Computed values

GGA-PBEsol gives Sr2CaGa3Si3H3 (R3) a mean atomic volume of 17.5 Å3/atom. MEAM (force field) predicts that alpha-Co (P6_3/mmc, no. 194) ((0001) in-plane biaxial strain of -1%) has a mean atomic volume of 10.9 Å3/atom. Measurements on unstrained Co (P63/mmc) find a volume of 11.07 Å³/atom (diffraction). rev-vdW-DF2 gives Ag (Fm-3m) a mean atomic volume of 17.5 Å3/atom. Measurements on it find a volume of 16.87 Å³/atom (diffraction). rigid-ion Morse (force field) gives SnSiGe2O8 (P-1) a mean atomic volume of 9.7 Å3/atom. LDA predicts that In2Cs2Br3F3 (R3m, no. 160) ((0001) in-plane biaxial strain of +3.6%) has a mean atomic volume of 27.1 Å3/atom. PET-OMat-S (machine-learned potential) predicts that ZrHfSe4 (R-3m, no. 166) has a mean atomic volume of 22.3 Å3/atom. GGA-PBEsol gives Mg2SnGeO6 (R3) (-0.8% uniaxial strain along [1-100]) a mean atomic volume of 10.5 Å3/atom. GGA-PBEsol gives Hf2GeSiTe2 (P-4m2) (+3% biaxial strain in the (001) plane) a mean atomic volume of 20.4 Å3/atom. GGA-PBE predicts that Li2F (P-3m1, no. 164) has a mean atomic volume of 12.3 Å3/atom. PET-OMat-S (machine-learned potential) predicts that MoWN2 (P3m1, no. 156) has a mean atomic volume of 10.2 Å3/atom. PBE+D3(BJ) predicts that 1T-HfS2 (remark: doubtful) has a mean atomic volume of 21.5 Å3/atom. r2SCAN+D3(BJ)-ATM predicts that Se (P3_121, no. 152) (remark: doubtful: it relaxed to a cell whose proportions differ from the given one's by over 8%) has a mean atomic volume of 27.5 Å3/atom. As measured, it has a volume of 26.10 Å³/atom (diffraction).